Formula & Symmetry & System & Functional & Mean atomic volume [A^3/atom] & measured \\
\hline
Ge3Si3C & Cm & -1% uniaxial strain along [001] & PET-MAD-S 1.6 (machine-learned potential) & 17.9 & - \\
CsCl-type RbCl & - & (110)-plane biaxial strain: +1.2% & GGA-PBEsol & 29.8 & unstrained RbCl (Fm-3m): volume = 35.63 Å³/atom (diffraction) \\
trigonal Al$_2$Ni & P$\bar{3}$m1 & - & GGA-PBE & 13.9 & - \\
rhombohedral Be$_3$ZnTe$_4$ & R3m & - & GGA-PBEsol & 23.5 & - \\
cubic V$_2$Ni & Fm$\bar{3}$m & 12 GPa & MEAM (force field) & 14.7 & - \\
MgCu2 & Fd-3m & - & EAM (force field) & 15.2 & volume = 14.42 Å³/atom (diffraction) \\
tetragonal La$_2$MnCoSi$_2$ & P$\bar{4}$m2 & (001)-plane biaxial strain: +1% & GGA-PBE & 20.4 & - \\
rhombohedral GeSe & R3m & - & MACE-MPA-0 (machine-learned potential) & 23.5 & GeSe (Pnma): volume = 22.91 Å³/atom (diffraction) \\